Calculated properties

r²SCAN gives CsITe$_3$ [#4] an average volume per atom of 46.5 Å³/atom.

r²SCAN+rVV10 gives cadmium selenide [#211] an average volume per atom of 44.1 Å³/atom. Experiment gives CdSe (P63mc) a volume of 28.05 Å³/atom (diffraction).